Calculated properties

formula, symmetry, system, method, remark, result, measured
Pb₅S₂Se₃, R-3m, -, DFT (PBEsol), -, heat of formation -0.6 eV atom⁻¹, -
cobalt zinc oxide (CoZnO₂), P3m1, -0.75% (0001) biaxial strain, rigid-ion Morse (force field), not the ground state, cell volume per atom 12 Å3/atom, -
In3GaPSb2As, Pmm2, -, DFT (PBEsol), -, min. optical phonon freq. at Γ (imag. as negative) 38.49 cm-1, -
tungsten molybdenum silicide (W₂MoSi₆), C2/m, +0.5% (010) biaxial strain, DFT (r2SCAN), -, largest Si–ligand distance in the first coordination shell 2.640 Å; lattice strain Δd/d0 of the (010) planes -0.234 %, -
alpha-MnTe, -, +0.8% (0001) biaxial strain, SCAN, -, net magnetization 0.0 Bohr magnetons per atom, -
CdZnSSe, P3m1, +1.2% (0001) biaxial strain, SevenNet-0 (machine-learned potential), without LO-TO splitting, highest Γ-point phonon frequency 257 cm-1, -
Li₉Pb₄ intermetallic, P6₃/mmc, -, MACE-MPA-0 (machine-learned potential), -, cell volume per atom 21 Å3/atom, -
lithium strontium gallium phosphide (LiSrGaP₂), I-4m2, -, GW (G0W0 from PBE), -, theoretical Eg^dir 1.414 eV, -
molybdenum boride (MoB₄), Immm, +1% (001) biaxial strain, PET-MAD-S 1.6 (machine-learned potential), -, cell volume per atom 9 Å3/atom, -
laffittite (AgHgAsS₃), -, "(001) in-plane biaxial strain of -4.5%, no out-of-plane cell relaxation", DFT (r2SCAN), -, CBM effective mass 0.84 mₑ, -
BiAl3O6, Cm, -, HSE06@PBE, -, theoretical band-gap energy 2.6 eV, -
beta-PtO₂, -, -1.2% (001) biaxial strain, DFT (PBE), without LO-TO splitting, highest Γ-point phonon frequency 687 cm-1, "unstrained PtO2 (α, P-3m1): highest zone-centre phonon 560 cm⁻¹ (Eg, highest of Raman-active modes only, Raman scattering)"
2H-ScCuO₂, P6₃/mmc, -2.4% (10-10) biaxial strain, DFT (PBEsol), -, strain energy Es 16.05 meV atom⁻¹; mean in-plane stress σ∥ (positive = tensile) -8.777 GPa, -
magnesium nickel phosphide (MgNi₂P), Pnma, -0.5% [001] uniaxial strain, PET-MAD-S 1.6 (machine-learned potential), -, strain energy Es 0.114 meV atom⁻¹; uniaxial normal stress (compression negative) -0.572 GPa, -
InGa₄P₄Sb, R3m, -0.5% [0001] uniaxial strain, DFT (PBEsol), -, lattice constant a 4.006 Å; c-axis length 48.93 Å; crystallographic density Dx 4.683 g/cm3; average distance from each atom to its closest neighbor 2.394 Å; minimum distance from In to its nearest neighbors 2.494 Å; largest In–ligand distance in the first coordination shell 2.535 Å, -
magnesium cadmium zinc oxide (Mg₂CdZn₅O₈), R3m, +0.75% (0001) biaxial strain, DFT (PBE), -, lattice constant a 3.322 Å; c-axis length 64.96 Å; crystallographic density Dx 4.943 g/cm3; average distance from each atom to its closest neighbor 2.006 Å; minimum distance from Mg to its nearest neighbors 1.989 Å; largest Mg–ligand distance in the first coordination shell 2.023 Å, -
CaGeSn₂O₆, P4/mmm, -, MS2, -, heat of formation -1.7 eV atom⁻¹, -
Ga2AlAs2Sb, Imm2, +0.75% uniaxial strain along [100], PBE0@PBE, -, theoretical band-gap energy 1.7 eV, -
KCsClI, P4/mmm, 1 GPa, GLLB-SC, -, theoretical band-gap energy 7.6 eV, -
RuCu₄ intermetallic, R-3m, at the lattice parameters of NiCu₄, MS2, -, theoretical band-gap energy 0.0 eV, -
copper aluminum vanadium oxide (Cu₄AlVO₆), F222, -, DFT (PBE), -, N(E) within ~0.4 eV of EF 0.478 states/eV per atom; spin polarization near the Fermi level 58.36 %; largest atomic spin magnetic moment 1.086 Bohr magnetons, -
strontium hafnium zirconium oxide (Sr₂HfZrO₆), P4/mmm, at the lattice parameters of Sr₂HfTiO₆, DFT (PBE), -, theoretical band-gap energy 3.7 eV, -
RbCd₂AsSe, I-4m2, -, DFT-LDA, -, cell volume per atom 32 Å3/atom, -
HfWMo2N4, P3m1, at 10 GPa, MS2, -, theoretical band-gap energy 0.0 eV, -
Hf₄Nb₅Fe₄Sn intermetallic, I4/mcm, -, DFT (PBE), -, lattice constant a 13.64 Å; c-axis length 5.227 Å, -
chalcopyrite MgSiN₂, I-42d, -, CHGNet 0.3.0 (machine-learned potential), without LO-TO splitting, highest Γ-point phonon frequency 747 cm-1, "MgSiN2 (wurtzite-derived orthorhombic, Pna21): highest zone-centre phonon 1026 cm⁻¹ (powder, Raman)"
InB₆N₇, Fmm2, -, PET-OMat-S+D3(BJ) (machine-learned potential), without LO-TO splitting, highest Γ-point phonon frequency 1489 cm-1, -
VBO3, R-3c, on the lattice of AlBO3, DFT (PBE), -, N(E) within ~0.2 eV of EF 0.341 states/eV per atom; spin polarization near the Fermi level 100 %; G_Hill 111.6 GPa; Young's modulus E in the Hill approximation 297.5 GPa; C11 524.3 GPa; C12 259.1 GPa, -
LaHfNO2, Pmma, -, DFT (PBEsol), -, heat of formation -2.9 eV atom⁻¹, -
SnSi₄Ge₅, Imm2, shear strain of +3% between the [001] and [100] directions, GFN1-xTB (tight binding), -, theoretical band-gap energy 0.3 eV, -
Fe₉Pt₂Pd intermetallic, P4/mmm, "(100) in-plane biaxial strain of +4.5%, no out-of-plane cell relaxation", EAM (force field), -, strain energy Es 44.05 meV atom⁻¹; mean in-plane stress σ∥ (positive = tensile) 11.85 GPa, -
Cu2HgCl4, I-42m, -, DFT (r2SCAN), -, cell volume per atom 24 Å3/atom, -